Simulation summary

r2SCAN gives Hg₂Cd₃MgTe₆ (space group No. 156) (remark: without LO-TO splitting) an ω_max(Γ) of 260 cm^-1.

HSE06 predicts that Ge₃SeTe₂ (space group No. 156) ((0001) in-plane biaxial strain of -1.2%) (remark: without LO-TO splitting) has an ω_max(Γ) of 202 cm^-1.

PBEsol+D3(BJ) gives N (space group No. 194) (at a pressure of 0.5 GPa) (remark: without LO-TO splitting) an ω_max(Γ) of 2372 cm^-1. Measurements on N2 (Pa-3) at ambient pressure find a highest zone-centre phonon of 2328 cm⁻¹ (Raman).

HSE06 predicts that PtMoNbTi (space group No. 216) (remark: without LO-TO splitting) has an ω_max(Γ) of 234 cm^-1.

HSE12 gives YCa₃ (space group No. 221) (remark: without LO-TO splitting) an ω_max(Γ) of 178 cm^-1.

PBEsol predicts that HfBaS₃ (space group No. 167) (remark: without LO-TO splitting) has an ω_max(Γ) of 443 cm^-1.

HSE06 gives Zn₂STe (space group No. 156) (remark: without LO-TO splitting) an ω_max(Γ) of 325 cm^-1.

PET-OMat-S+D3(BJ) (machine-learned potential) gives NbLiO₂ (space group No. 194) ((101̄0) in-plane biaxial strain of +1%) (remark: without LO-TO splitting) an ω_max(Γ) of 692 cm^-1.

HSE03 gives Zn₂LaBaGe₂ (space group No. 164) (remark: without LO-TO splitting) an ω_max(Γ) of 221 cm^-1.

PBEsol predicts that CoZr₅ (space group No. 123) (remark: without LO-TO splitting) has an ω_max(Γ) of 208 cm^-1.

PBEsol predicts that Ti (space group P6/mmm) (-0.75% uniaxial strain along [0001]) (remark: without LO-TO splitting) has an ω_max(Γ) of 226 cm^-1.

HSE06 predicts that PtBa₄P (space group No. 10) (under biaxial strain of +1% in the (010) plane, other dimensions fixed) (remark: without LO-TO splitting) has an ω_max(Γ) of 204 cm^-1.

PBEsol gives AlCuBeSe₃ (space group No. 8) (remark: without LO-TO splitting) an ω_max(Γ) of 518 cm^-1.

MACE-MPA-0 (machine-learned potential) gives Tl₂Cu₂STe₃ (space group No. 5) (remark: without LO-TO splitting) an ω_max(Γ) of 243 cm^-1.

LDA predicts that CsAg2YCl6 (space group R-3) (remark: without LO-TO splitting) has an ω_max(Γ) of 262 cm^-1.

LDA gives SnGeO₄ (space group No. 47) (under uniaxial strain of +4.5% in the [100] direction) (remark: without LO-TO splitting) an ω_max(Γ) of 841 cm^-1.

PBEsol gives YTaN2O (space group Fmm2) (remark: without LO-TO splitting) an ω_max(Γ) of 939 cm^-1.

r2SCAN predicts that Hg₂ZrHf (space group No. 99) (remark: without LO-TO splitting) has an ω_max(Γ) of 172 cm^-1.

r2SCAN predicts that Ti₂TaZrGe₂ (space group No. 99) (remark: without LO-TO splitting) has an ω_max(Γ) of 360 cm^-1.

HSE06 gives Ca₃BN₃ (space group No. 123) (remark: without LO-TO splitting) an ω_max(Γ) of 1743 cm^-1.

PBEsol predicts that AlZnCuIr (space group No. 119) (remark: without LO-TO splitting) has an ω_max(Γ) of 303 cm^-1.

PBEsol gives W2RuNi (space group Pmm2) (-1% uniaxial strain along [001]) (remark: without LO-TO splitting) an ω_max(Γ) of 242 cm^-1.

PBEsol gives Al₆Si₅ (space group No. 167) (remark: without LO-TO splitting) an ω_max(Γ) of 433 cm^-1.

r2SCAN gives Al₆PdCa (space group No. 123) ((001) in-plane biaxial strain of -1.6%) (remark: without LO-TO splitting) an ω_max(Γ) of 398 cm^-1.

PET-OMat-S (machine-learned potential) gives In₂Co₂Sr (space group No. 139) (remark: without LO-TO splitting) an ω_max(Γ) of 265 cm^-1.

r2SCAN gives Ta4Rh (space group I4/m) (remark: without LO-TO splitting) an ω_max(Γ) of 193 cm^-1.

r2SCAN gives AuCs₃Cl₂ (space group No. 139) (remark: without LO-TO splitting) an ω_max(Γ) of 115 cm^-1.

PBEsol gives Bi₂SnZn (space group No. 122) (under uniaxial strain of +1.5% in the [001] direction) (remark: without LO-TO splitting) an ω_max(Γ) of 171 cm^-1.

PBEsol gives Ta₂O₅ (space group No. 65) (applied [100]–[010] shear of +5.4%) (remark: without LO-TO splitting) an ω_max(Γ) of 849 cm^-1.

EAM (force field) predicts that MoPt2Au2 (space group P-3m1) (remark: without LO-TO splitting) has an ω_max(Γ) of 189 cm^-1.

PBEsol gives Cd₄SnS₂Te₃ (space group No. 160) (remark: without LO-TO splitting) an ω_max(Γ) of 255 cm^-1.

PET-OMAD-S (machine-learned potential) predicts that NaGeP (space group No. 186) (remark: without LO-TO splitting) has an ω_max(Γ) of 363 cm^-1.